antiperovskite Li3TeH: calculated and measured properties

Lattice constant a: calculated: DFT (r2SCAN) 4.181 Å | experiment: 4.222 Å (cubic antiperovskite, 300 K, powder XRD)